First-principles data

* LaY$_{3}$Pd$_{4}$O$_{10}$ (space group #6), +2.4% biaxial strain parallel to (001), zero out-of-plane strain: PBE0 computed band gap 3.5 eV
* Co$_{2}$AgGa$_{2}$ (space group #164): LAK (remark: doubtful: it includes the strain energy of another functional's geometry) formation energy 0.3 eV per atom
* Ti$_{2}$NbPt (space group #225): HSE elastic constant C44 32.98 GPa, Poisson's ratio (Hill average) 0.383, longitudinal speed of sound in a polycrystal 4.987 km/s, transverse speed of sound in a polycrystal 2.173 km/s, elastic Debye temperature 291.5 K
* Mg$_{2}$CdZnTe$_{4}$ (space group #82): PET-OMAD-S (machine-learned potential) lowest optical phonon at the zone centre (negative if imaginary) 44.47 cm⁻¹, mean lattice thermal conductivity at 300 K 5.739 W/(m K), lattice thermal conductivity across the c axis at 300 K 5.863 W/(m K), lattice thermal conductivity along the c axis at 300 K 5.491 W/(m K), mean lattice thermal conductivity at 300 K with a single isotope of each element 5.851 W/(m K)
* TiSn$_{2}$C$_{3}$ (space group #186): GGA-PBEsol volume 15 Å³ per atom
* NbMo$_{2}$Rh (space group #40): GGA-PBEsol (remark: without LO-TO splitting) highest zone-center phonon 298 cm⁻¹
* FrRbKNaOBr2 (space group Imm2): DD-PBE0 computed band gap 4.0 eV
* TiNb$_{3}$Cu$_{2}$Al$_{6}$ (space group #160): HSE density of states within about 0.4 eV of the Fermi level 0.320 states/eV per atom, energy of mixing from Nb2CuAl3 and Ti2CuAl3 in the R-3m structure 9.956 meV/atom
* CsRbH$_{4}$N$_{2}$ (space group #6), under biaxial strain of -3% in the (001) plane: r²SCAN volume 16 Å³ per atom
* zinc-blende cadmium oxide, at 6 GPa: SCAN volume 15 Å³ per atom; vs experiment: CdO (Fm-3m) at ambient pressure: volume 12.94 Å³/atom (diffraction)
* La$_{2}$Pd$_{2}$O$_{5}$ (space group #84), shear strain of +3% between the [001] and [110] directions: r²SCAN+SOC computed smallest direct gap 1.551 eV
* SrPtF (space group #166): PET-MAD-S 1.6 (machine-learned potential) volume 21 Å³ per atom
* SrIrAl$_{4}$Si$_{2}$ (space group #123), at the lattice parameters of CaIrAl$_{4}$Si$_{2}$: GGA-PBEsol resistivity from phonons at 300 K (in the basal plane) 22.94 μΩ cm, resistivity from phonons at 300 K (along c) 39.58 μΩ cm, electron-phonon coupling constant λ 0.239, electrons' mean free path at 300 K 13.76 nm
* ScCu$_{3}$Al$_{2}$O$_{6}$ (space group #164): DFT-LDA electron effective mass 0.62 electron masses
* Cd$_{4}$ZnSeTe$_{4}$ (space group #119): r²SCAN computed smallest direct gap 1.098 eV
* KLiBeTe$_{2}$ (space group #156): LAK hole mass (harmonic mean over directions) 0.528 m_e
* Pd$_{5}$Ga (space group #189): r²SCAN (remark: doubtful) density of states within about 0.2 eV of the Fermi level 0.733 states/eV per atom
* In$_{2}$Ga$_{5}$N$_{4}$As$_{3}$ (space group #8): GGA-PBEsol density of states within about 0.4 eV of the Fermi level 0.086 states/eV per atom
* MoRh$_{2}$Zn (space group #123): HSE volume 14 Å³ per atom
* Sc4P3Se (space group I4/mmm): GGA-PBEsol formation energy -1.6 eV per atom
* lithium niobate (space group #2): r²SCAN lowest optical phonon at the zone centre (negative if imaginary) 102.5 cm⁻¹, mean electronic relative permittivity 3.914, long-wavelength refractive index (mean over directions) 1.978; vs experiment: LiNbO3 (R3c): electronic permittivity 4.5 (single crystal, at 1060 nm, square of refractive index at 1.06 um), refractive index 2.2 (at 1550 nm)
* RaAu$_{2}$Cl$_{6}$ (space group #71): vdW-DF-cx density of states within about 0.2 eV of the Fermi level 0.169 states/eV per atom
* Hg$_{3}$BiClI$_{2}$ (space group #6): r²SCAN+SOC volume 38 Å³ per atom
* AsTeS$_{2}$ (space group #1): PET-OMat-S+D3(BJ) (machine-learned potential) bulk modulus 13 GPa